Cs2WSe4 [Pnma]
functional: r2SCAN+rVV10
volume: 36.1 Å³ per atom

TaO [Pm-3m]
functional: r2SCAN
volume: 12.4 Å³ per atom
experiment: TaO (Fm-3m): volume = 10.50 Å³/atom (diffraction)

MnNb3S6 [P6322]
functional: r2SCAN+rVV10
volume: 18.1 Å³ per atom

Pd2S3 [Pmmn]
functional: r2SCAN+rVV10
volume: 21.2 Å³ per atom